Simulation summary

At the PW91 level, hexagonal Ni6AsP2 (P-6) shows a volume of 11.7 Å³/atom.
At the DFT (PBEsol) level, elpasolite cesium sodium indium chloride shows a volume of 28.8 Å³/atom.
According to MACE-MPA-0 (machine-learned potential), cubic Ca3ZnO4 (P-43m) has a volume of 16.7 Å³/atom.
According to SevenNet-l3i5 (machine-learned potential), tetragonal lanthanum tantalate (I-4m2) has a volume of 16.5 Å³/atom. Experiment gives LaTaO4 (Cmc21) a volume of 13.61 Å³/atom (diffraction).
According to PET-OMat-S (machine-learned potential), orthorhombic HfTiV2O8 (C222) has a volume of 12.2 Å³/atom.
At the r2SCAN meta-GGA level, hexagonal Mo3CrN4 (P-6m2) shows a volume of 9.5 Å³/atom.
According to DFT (PBEsol), triclinic Na6AsPS4Se4 (P1) has a volume of 22.6 Å³/atom.
At the SevenNet-0 (machine-learned potential) level, trigonal Cd3MgZn2S4Se2 (P3m1) shows a volume of 24.9 Å³/atom.
At the DFT (PBE) level, rhombohedral HfTiC2 (R-3m) shows a volume of 11.4 Å³/atom.
According to DFT (PBEsol), orthorhombic yttrium orthoaluminate has a volume of 10.2 Å³/atom. Experiment gives YAlO3 (P63/mmc) a volume of 12.34 Å³/atom (diffraction).
According to MACE-MPA-0 (machine-learned potential), TaMo3Ge4Si4 (I4mm) has a volume of 14.6 Å³/atom.
At the DFT (PBE) level, Cs2PdC2 (P-3m1) shows a volume of 30.3 Å³/atom. When Cs2PdC2 (P-3m1) is measured, the volume is 29.02 Å³/atom (diffraction).
According to MACE-MPA-0 (machine-learned potential), monoclinic AlIn3PAs3 (Pm) has a volume of 27.2 Å³/atom.
According to MACE-MPA-0 (machine-learned potential), rock-salt ScC (Fm-3m) has a volume of 12.8 Å³/atom.
At the DFT (PBEsol) level, orthorhombic HfZrTi2O8 (Pmmm) shows a volume of 11.5 Å³/atom.
According to DFT (PBEsol), orthorhombic In2GaAsSb2 (Imm2) has a volume of 24.3 Å³/atom.